First-principles data

- skutterudite CoAs3: r²SCAN+rVV10 formation energy from the elements -0.30 eV/atom
- Tl2TeI6 (P2_1/c, #14), cell and ions relaxed in r2SCAN+rVV10: r²SCAN0 theoretical minimum direct band gap 2.90 eV; vs measured: optical gap 1.47 eV (optical)
- ZnB12O14(OH)10 (P2_1/c, #14): DFT-PBEsol unit-cell edge length a 11.466 Å, b lattice parameter 8.588 Å, unit cell dimension c 8.664 Å, β 101.76 deg
- Ba3MgTa2O9 (P-3m1): revPBE+D3 unit-cell edge length a 5.787 Å, unit cell dimension c 7.111 Å; vs measured: a = 5.774, c = 7.095 Å (perovskite, ceramic)
- beryllonite (NaBePO4) (P21/c): DFT-PBEsol theoretical VBM–CBM gap 5.66 eV
- monoclinic CuO: vdW-DF-cx net magnetic moment μ 0.00 μ_B/atom
- Mo2BC (Cmcm, #63): revPBE C33 546 GPa, C44 169 GPa, C66 174 GPa
- CaPtO3 (Cmcm): vdW-DF-cx formation energy from the elements -1.73 eV/atom
- CsTmCdTe3 (cesium thulium cadmium telluride) (Cmcm, #63), cell and ions relaxed in r2SCAN+rVV10: DFT-HSE06 (remark: 4f levels left out) theoretical VBM–CBM gap 2.17 eV; vs measured: band gap 2.01 eV (orthorhombic)
- Ta2AlC MAX phase: r²SCAN0 formation energy from the elements -0.69 eV/atom
- α-BiFeO3: r²SCAN0 cell volume per atom 12.4 A^3/atom; vs measured: volume 12.40 Å³/atom (10 K, diffraction)
- pyrochlore Sn2Ta2O7, based on the r2SCAN crystal structure: an optimally tuned hybrid with spin-orbit coupling theoretical minimum direct band gap 2.91 eV
- Cr2GaC (chromium gallium carbide) (P6_3/mmc, #194): r²SCAN+D4 (remark: in its own antiferromagnetic order) net magnetic moment μ 0.00 μ_B/atom
- BaGa4Se7 (barium gallium selenide) (Pc, #7): RPBE cell volume per atom 29.7 A^3/atom; vs measured: volume 26.01 Å³/atom (93 K, diffraction)
- Ba2ZrS4 (barium zirconium sulfide) (I4/mmm, #139): HSEsol theoretical VBM–CBM gap 1.25 eV
- Ruddlesden-Popper Ba3Zr2S7 (P4_2/mnm, #136): SCAN unit-cell edge length a 7.120 Å, unit cell dimension c 25.448 Å; vs measured: a = 7.071, c = 25.418 Å (n=2 Ruddlesden-Popper, tetragonal, single crystal, 100 K, single-crystal X-ray diffraction)
- perovskite NdGaO3: r²SCAN+rVV10 (remark: without LO-TO splitting) highest optical phonon frequency at Γ 707 cm^-1
- K2EuSiSe5 (P2_1/c, #14): DFT-r2SCAN cohesive energy 3.63 eV/atom
- chalcopyrite CdSnAs2, cell and ions relaxed in r2SCAN+rVV10: mTASK theoretical VBM–CBM gap 0.50 eV; vs measured: band gap 0.26 eV (chalcopyrite, 0 K)
- H3PO4 (P2_1/c, #14): B3LYP theoretical VBM–CBM gap 7.96 eV
- Rb(H2SeO3)(HSeO3) (P2_12_12_1, #19): revPBE+D3 formation energy from the elements -1.03 eV/atom
- kagome metal CsTi3Bi5: BLYP formation energy from the elements -0.30 eV/atom
- bertrandite Be4Si2O7(OH)2: BEEF-vdW theoretical VBM–CBM gap 5.98 eV
- Tl3AsSe3 (R3m, #160): DFT-r2SCAN formation energy from the elements -0.39 eV/atom
- SmScO3 (Pnma): B3LYP C33 294 GPa, C44 86.5 GPa, C66 106 GPa
- NaOsO3 (sodium osmium oxide) (Pnma, #62): r²SCANh (remark: in its own antiferromagnetic order) net magnetic moment μ 0.00 μ_B/atom
- B2 ScAl (Pm-3m, #221): BLYP cell volume per atom 19.9 A^3/atom
- OsSe2 (osmium selenide) (Pa-3, #205): MACE-MPA-0 (a learned potential that was trained on PBE), at its own relaxed structure and not DFT's formation energy from the elements -0.20 eV/atom; vs measured: formation enthalpy -28.7 kcal/mol (298 K)
- Zn2P2S6 (C2/m, #12): DFT-HSE06 formation energy from the elements -0.51 eV/atom
- TiS3 (titanium sulfide) (P2_1/m, #11): r²SCAN+D4 cell volume per atom 18.7 A^3/atom; vs measured: volume 18.12 Å³/atom (293 K, diffraction)
- D022 TiAl3: DFT-r2SCAN unit-cell edge length a 3.826 Å, unit cell dimension c 8.580 Å; vs measured: a = 3.849 Å (tetragonal)
- 1T-TiSe2 (P-3m1, #164): vdW-DF3-opt2 formation energy from the elements -1.15 eV/atom